HfSe2 (P-3m1): calculated and measured properties

### Direct gap
| source | value | notes |
|---|---|---|
| QSGW with the vertex | 2.30 eV | calculated |
| HSE06+D3 | 2.06 eV | calculated |
| DFT (PBE) | 1.48 eV | calculated |
| measured | 2.02 eV | smallest direct gap, 1T, reflectivity |

### Band gap
| source | value | notes |
|---|---|---|
| HSE06+D3 | 0.81 eV | calculated |
| QSGW with the vertex | 1.15 eV | calculated |
| DD-r²SCANH with spin-orbit coupling | 0.77 eV | calculated |
| DFT (PBE) | 0.56 eV | calculated |
| DD-RSH-CAM with spin-orbit coupling | 0.67 eV | calculated |
| measured | 1.1 eV | - |
| measured | 1.13 eV | CdI2 type, indirect, optical absorption |
| measured | 1.24 eV | 300 K, transmittance and thermoreflectance |

### Density
| source | value | notes |
|---|---|---|
| HSE06+D3 | 7.86 g/cm³ | calculated |
| DFT (PBE) | 6.43 g/cm³ | calculated |
| measured | 7.46 g/cm³ | - |